{"compound": "AgCuCdSnSeS3", "space_group": "P1, triclinic", "method": "r2SCAN meta-GGA", "volume [Å³ per atom]": 23.6}
{"compound": "TiAuAl", "space_group": "P-6m2, hexagonal", "method": "BEEF-vdW", "volume [Å³ per atom]": 16.9}
{"compound": "KRbAsOF5", "space_group": "Imm2", "method": "DFT-LDA", "volume [Å³ per atom]": 15.1}
{"compound": "MoN", "space_group": "P63/mmc", "system": "-0.5% uniaxial strain along [0001]", "method": "rev-vdW-DF2", "volume [Å³ per atom]": 10.0, "expt.": "unstrained MoN (P63mc): volume = 10.01 Å³/atom (diffraction)"}
{"compound": "RbInSe", "space_group": "Cmcm, orthorhombic", "system": "+1% uniaxial strain along [010]", "method": "HSE06 hybrid DFT", "volume [Å³ per atom]": 34.3}
{"compound": "TaRhNi2", "space_group": "I-4m2, tetragonal", "method": "MS1", "volume [Å³ per atom]": 12.8}
{"compound": "InGa4P2As3", "space_group": "I-4m2, tetragonal", "method": "r2SCAN meta-GGA", "volume [Å³ per atom]": 22.8}
{"compound": "Al5P4As", "space_group": "I-4m2", "system": "at 3 GPa", "method": "DFT (PBEsol)", "volume [Å³ per atom]": 20.2}
{"compound": "2H-WS2", "system": "+1% biaxial strain in the (0001) plane", "method": "PET-OMAD-S+D3(BJ) (machine-learned potential)", "volume [Å³ per atom]": 16.8, "expt.": "unstrained WS2 (P63/mmc): volume = 17.68 Å³/atom (diffraction)"}
{"compound": "Ca2PtAuP2", "space_group": "P-6m2, hexagonal", "system": "+1.5% biaxial strain in the (001) plane", "method": "DFT (PBEsol)", "volume [Å³ per atom]": 20.3}
{"compound": "wurtzite BeS", "space_group": "P63mc", "system": "at 1.5 GPa", "method": "r2SCAN meta-GGA", "volume [Å³ per atom]": 14.3}
{"compound": "FeGa2Si", "space_group": "P63/mmc, hexagonal", "system": "-1.2% biaxial strain in the (0001) plane", "method": "PET-OMat-S (machine-learned potential)", "volume [Å³ per atom]": 13.6}
{"compound": "BaSrPtI", "space_group": "P21/m", "method": "DFT (PBEsol)", "volume [Å³ per atom]": 33.6}
{"compound": "Mg3MoP4", "space_group": "Pmn21, orthorhombic", "method": "DFT (PBEsol)", "volume [Å³ per atom]": 23.4}
{"compound": "K3AuO2", "space_group": "Ibam, orthorhombic", "method": "r2SCAN+D3(BJ)", "volume [Å³ per atom]": 19.9}
{"compound": "ordered AlP0.5As0.5", "space_group": "Pmc21, orthorhombic", "system": "at 6 GPa", "method": "PET-MAD-S 1.6 (machine-learned potential)", "volume [Å³ per atom]": 20.3}
{"compound": "Bi2STeCl2", "space_group": "P3m1", "system": "+1% uniaxial strain along [0001]", "method": "HSE06+D3", "volume [Å³ per atom]": 31.5}
{"compound": "ZnTi5", "space_group": "P-6m2, hexagonal", "method": "r2SCAN-L", "volume [Å³ per atom]": 16.9}
{"compound": "Na2MgSiSe4", "space_group": "I-42m", "method": "N12", "volume [Å³ per atom]": 22.7}
{"compound": "PtPd", "space_group": "Pmmn", "method": "EAM (force field)", "volume [Å³ per atom]": 14.7}
{"compound": "VSe2", "space_group": "R3m", "system": "at 4 GPa", "method": "DFT-LDA", "volume [Å³ per atom]": 17.4}
{"compound": "Nb5Mo", "space_group": "Cmmm, orthorhombic", "method": "MACE-MPA-0 (machine-learned potential)", "volume [Å³ per atom]": 17.7}
{"compound": "NiGaSn", "space_group": "F-43m, cubic", "method": "r2SCAN meta-GGA", "volume [Å³ per atom]": 17.2}
{"compound": "V3Zn6Al2Ga", "space_group": "C2/m, monoclinic", "method": "DFT (PBEsol)", "volume [Å³ per atom]": 13.5}